Computed values

With DFT-r2SCAN, we obtain for tetragonal Al4 As2 In1 Sb3 (I-4m2) a cell volume per atom of 27.8 Å3/atom.
With DFT-r2SCAN, we obtain for InGaN2 (R-3m) a theoretical bandgap of 1.05 eV. Measurements on In0.5Ga0.5N (alloy, wurtzite, P63mc) find a band gap of 1.75 eV (film, 295 K, optical absorption).
Calculations on tetragonal Al4 As5 Sc1 (I-4) with DFT-r2SCAN yield a low-frequency dielectric constant of 10.9.
With LDA (VWN), we obtain for trigonal Ag2 Au2 Ba1 Ca1 (P-3m1) (at 4 gigapascals) an average DOS within approximately ±0.2 eV of the Fermi level of 0.298 states/eV per atom.
Calculations on tetragonal In1 Pt1 Ru2 (I4/mmm) with DFT-r2SCAN yield a phonon-limited in-plane resistivity ρ_ab at 300 K of 24.90 uOhm cm, a c-axis electron-phonon resistivity at 300 K of 33.90 uOhm cm, an electron-phonon mass enhancement parameter λ of 0.539 and an average distance an electron travels between collisions at 300 K of 3.912 nm.
With DFT-r2SCAN, we obtain for orthorhombic Ga2 W1 (Cmcm) an average DOS within approximately ±0.2 eV of the Fermi level of 0.236 states/eV per atom.
Calculations on MgInGaHfO6 (R3) with DFT-r2SCAN yield a theoretical bandgap of 3.67 eV.
With DFT-PBEsol, we obtain for NaLaRuH6 (F-43m) an effective mass of electrons of 0.69 m_e.
Calculations on rhombohedral Cd1 Mg1 Se3 Zn1 (R3m) with DFT-HSE06 yield a D_calc of 4.646 g/cm3, an average nearest-neighbour interatomic distance of 2.540 Å, an a-axis length of 4.192 Å, a length of lattice vector c of 30.94 Å and a mean Se-site bond distance (CN = 4) of 2.572 Å.
With r2SCAN+D3(BJ), we obtain for rhombohedral Al1 Eu2 Ga1 (R3m) (remark: doubtful: it relaxed to a cell whose proportions differ from the given one's by over 8%; without LO-TO splitting) a highest-frequency Γ mode without LO–TO splitting of 334 1/cm.
With MACE-MPA-0 (machine-learned potential), we obtain for Na2CdSTe (P3m1) (+3.38% shear strain between [1-100] and [0001]) a ΔE vs. the undeformed cell of 1.065 meV atom⁻¹ and a shear stress component of 0.369 GPa.
With DFT-r2SCAN, we obtain for CrNi2 (P63/mmc) (remark: doubtful) a lowest q = 0 optical phonon frequency ν_opt (minus sign if imaginary) of 76.79 1/cm.
Calculations on cubic Cl1 Se1 Y1 (F-43m) (lattice fixed to that of LaSeCl) with DFT-HSE06 yield an average nearest-neighbour interatomic distance of 3.037 Å and a mean Y-site bond distance (CN = 8) of 3.037 Å.
Calculations on monoclinic As1 Br1 Mg1 Se2 (C2/m) with PET-OMat-S (machine-learned potential) (remark: without LO-TO splitting) yield a highest-frequency Γ mode without LO–TO splitting of 281 1/cm.
With HSE06+BSE, we obtain for tetragonal lithium peroxide (P42/mnm) (under biaxial strain of -1% in the (001) plane) a ground-state direct-exciton binding energy of 3.871 eV and a lowest bright exciton energy of 4.931 eV.
With DD-RSH-CAM+SOC, we obtain for rhombohedral Ca1 Hf1 N2 (R-3m) a theoretical bandgap of 1.60 eV.